Simulation summary

Compound & Space group & Case & Method & Remark & Result & experimental value \\
\hline
Sr3Ni4Sb4 & I-42m & - & r2SCAN meta-GGA & - & density of states N(E) averaged over approximately EF ± 0.4 eV 0.619 states/eV per atom & - \\
AlGa3NP3 & P3m1 & neutral Ga self-interstitial (Ga_{i}), 32-atom cell, from the pure elements & SevenNet-0 (machine-learned potential) & - & formation energy 0.59 eV & - \\
ordered In0.75Al0.25Sb & I-42m & Ga replacing In (Ga_{In}) (site 2 of 2), 1 in 12 & HISS & - & theoretical largest gap near EF 1.230 eV; theoretical electronic gap between occupied and empty levels 1.230 eV & - \\
ceria (CeO2) & - & (311) face, 9.8 Å film & HSE06 hybrid DFT & - & ionisation energy 6.13 eV & CeO2 (Fm-3m): ionisation energy 8.1 eV (film, (100) face, photoelectron spectroscopy) \\
GaNbO4 & Pnc2 & - & r2SCAN meta-GGA & doubtful & effective mass of electrons 2.31 mₑ & - \\
C5Nb3VW & R3m & neutral Nb on the vanadium site (Nb_{V}), 40-atom cell, from the pure elements & DFT (PBEsol) & doubtful & formation energy -0.35 eV & - \\
Br6CdInTl (11-20) & P312 & 14.0 Å film & DFT-LDA & - & ionisation energy 7.09 eV & - \\
AgCu & P4mm & - & r2SCAN meta-GGA & - & density of states N(E) averaged over approximately EF ± 0.4 eV 0.273 states/eV per atom & - \\
Ga5Ti2 & P4/mbm & neutral Ti on the Ga site (Ti_{Ga}) (site 1 of 2), 42-atom cell, Ga-rich & DFT (PBEsol) & - & formation energy 2.59 eV & - \\
CrB-type SiZr (100) & - & 5.6 Å film & r2SCAN meta-GGA & - & density of states N(E) averaged over approximately EF ± 0.2 eV 0.674 states/eV per atom & - \\
Bi3In3Se8 & R-3m & Si replacing Bi (Si_{Bi}), 1 in 6 & HSE06 hybrid DFT & doubtful: it includes the strain energy of another functional's geometry & substitution energy E_sub 0.85 eV & - \\
Fe2Si & P-3m1 & Os replacing Fe (Os_{Fe}) (next to 8 Fe), 1 in 24 & PBEsol+DMFT & - & long-time d-shell moment in the paramagnet (maximum over sites) 2.356 Bohr magnetons; largest instantaneous d-shell moment m_inst 2.614 Bohr magnetons & - \\
C2LiLuO6 & R-3 & Ba replacing Lu (Ba_{Lu}), 1 in 4 & r2SCAN meta-GGA & - & lattice constant a 4.826 angstrom; c 16.35 angstrom; average distance from the dopant site to its 6 nearest neighbors 2.674 angstrom; relative change in volume per atom 5.887 % & - \\
Ge2Hf2Ru (100) & P4/mbm & 12.8 Å film & MS-PBEl & - & theoretical band gap Eg 0.00 eV & - \\
ordered InP0.2As0.8 & Imm2 & - & r2SCAN meta-GGA & - & volume 27.9 A^3/atom & - \\
Hf3NZr & Pm-3m & neutral Hf vacancy (V_{Hf}), 35-atom cell & r2SCAN meta-GGA & - & average outward relaxation of the first-neighbor shell around the defect 0.077 angstrom; largest atomic shift in the host crystal 0.077 angstrom & - \\
ZrPdSn & Pnma & - & MACE-MPA-0 (machine-learned potential) & doubtful: it relaxed to a cell whose proportions differ from the given one's by over 8% & formation enthalpy -0.72 eV per atom & - \\
FeGa12Mn & Amm2 & neutral Ga vacancy (V_{Ga}) (next to 1 Fe, 9 Ga and 1 Mn), 28-atom cell & DFT (PBEsol) & doubtful: a label or description may not fit the structure that was computed & density of states N(E) averaged over approximately EF ± 0.4 eV 0.388 states/eV per atom & - \\
La2Ni3Si2 & - & (001)-cut slab, about 12 Å thick (on the ordered crystal's own axes), with Pt for the outermost Ni & HSE06 hybrid DFT & - & density of states N(E) averaged over approximately EF ± 0.2 eV 0.432 states/eV per atom & - \\
Mg2SrZn2 & I4/mmm & neutral Zn vacancy (V_{Zn}), 25-atom cell, from the pure elements & r2SCAN meta-GGA & - & formation energy 0.84 eV & - \\
Al2O3 & P21/c & - & MACE-MPA-0 (machine-learned potential) & - & volume 9.8 A^3/atom & Al2O3 (R-3c): volume 8.47 Å³/atom (diffraction) \\
Br6GeSbTl & P312 & - & PET-OMat-S (machine-learned potential) & - & volume 38.1 A^3/atom & - \\
CsCu4S3 & P4/mmm & Ni replacing Cu (Ni_{Cu}), 1 in 16 & DFT-LDA & - & density of states N(E) averaged over approximately EF ± 0.4 eV 0.531 states/eV per atom; spin polarisation in the vicinity of the Fermi level -4.57 %; total spin moment per cell 1.017 Bohr magnetons; largest local magnetic moment (spin contribution) 0.505 Bohr magnetons & - \\
ordered Cd0.6Hg0.4Se & Cm & neutral Se vacancy (V_{Se}) (site 3 of 3), 30-atom cell, from the pure elements & r2SCAN+SOC & doubtful: it includes the strain energy of another functional's geometry & formation energy 2.19 eV & - \\
CV2 & P-3m1 & Ir replacing vanadium (Ir_{V}), 1 in 18 & BEEF-vdW & doubtful: it includes the strain energy of another functional's geometry & substitution energy E_sub 0.83 eV & - \\
AlCaGa5Ir & P4mm & - & SevenNet-0 (machine-learned potential) & - & Hill-averaged shear modulus GH 11.05 GPa; Young's modulus (Voigt–Reuss–Hill average) 31.51 GPa; max. Γ phonon freq. (computed cell) 321.7 cm^-1; ΔH_mix relative to CaIrGa6 (P4/mmm) and CaIrAl6 (P4/mmm) 29.87 meV per atom; Poisson's ratio νH in the Hill approximation 0.426; polycrystalline P-wave velocity 3.626 km s⁻¹ & - \\
Hf2PtS6 & P-3m1 & I substituting for S (site 3 of 3), 1 in 24 & HSE06+D3(BJ) & - & substitution energy E_sub 1.08 eV & - \\
Fe2Ir3Ni2 & Cmcm & - & PET-OMat-S (machine-learned potential) & - & Hill-averaged shear modulus GH 117.7 GPa; Young's modulus (Voigt–Reuss–Hill average) 297.2 GPa; max. Γ phonon freq. (computed cell) 264.2 cm^-1; ΔH_mix relative to Ir3Ni4 (I4/mmm) and Ir3Fe4 (I4/mmm) -39.13 meV per atom; Poisson's ratio νH in the Hill approximation 0.262; polycrystalline P-wave velocity 4.938 km s⁻¹ & - \\
Hf2S5TaTe & P3m1 & Nb replacing Hf (Nb_{Hf}) (6-fold site), 1 in 8 & SCAN+rVV10 & - & density of states N(E) averaged over approximately EF ± 0.4 eV 0.396 states/eV per atom & - \\
ordered Hf0.5Zr0.5Ga (110) & I41md & 6.8 Å film & r2SCAN meta-GGA & - & WF 4.45 eV & - \\
D8m Si3V5 (101) & - & 10.4 Å film & DFT (PBEsol) & - & surface energy γ 2.62 J m⁻² & - \\
HfW2TiO8 & Imm2 & neutral W vacancy (site 1 of 2), 36-atom cell, from the pure elements & DFT (PBEsol) & - & formation energy 0.03 eV & - \\